{"compound": "rhombohedral BaSnO3", "space_group": "R-3, #148", "system": "pressure: 10 GPa", "measured": "BaSnO3 (Pm-3m) at ambient pressure: volume = 13.87 Å³/atom (diffraction)", "method": "rigid-ion Morse (force field)", "volume [Å³ per atom]": 14.9}
{"compound": "monoclinic Ag2GeS3", "space_group": "Cc, #9", "system": "-1.5% biaxial strain parallel to (001)", "measured": "unstrained Ag2GeS3 (Cmc21): band gap = 2.04 eV (powder, UV-vis diffuse reflectance)", "method": "optB86b-vdW", "theoretical band gap [eV]": 0.32}
{"compound": "rhombohedral Mg4RhCu2Ag", "space_group": "R-3m, #166", "method": "DFT-PBEsol", "theoretical band gap [eV]": 0.00}
{"compound": "Au2FeGeSe4", "space_group": "Pmn21", "method": "DFT-PBEsol", "remark": "not the ground state", "volume [Å³ per atom]": 22.8}